Computed values

We ran HSE03 on Ti₂PbBaO₆ (Amm2) (-1.5% biaxial strain in the (001) plane) and found that its computed smallest direct gap is 3.465 eV.

When Cs3LuBr6 (Fm-3m) (at 1 GPa) is calculated with DFT (PBEsol), the computed smallest direct gap is 4.168 eV.

When W2MoSi6 (C222) (+2.4% biaxial strain in the (100) plane) is calculated with r2SCANh, the computed smallest direct gap is 1.087 eV.

When SrBaTi2O6 (P4/mmm) (+2% biaxial strain in the (001) plane, other dimensions held) is calculated with PBE0, the computed smallest direct gap is 4.159 eV. As measured, SrBaTi2O6 (alloy, Pm-3m) has a smallest direct gap of 3.96 eV (film, optical transmittance).

When ZrCoBi (F-43m) (-0.5% uniaxial strain along [001]) is calculated with GW (G0W0@PBEsol), the computed smallest direct gap is 1.815 eV.

When Ta₂ScLuO₈ (P2) is calculated with r2SCAN meta-GGA, the computed smallest direct gap is 4.518 eV.

We ran DFT (PBE) on SnGe₃Si₂N₈ (Imm2) (+2% biaxial strain in the (001) plane) and found that its computed smallest direct gap is 1.914 eV.

When InSc₂YN₄ (I4̄m2) (-3% uniaxial strain along [001]) is calculated with DFT (PBE), the computed smallest direct gap is 0.630 eV.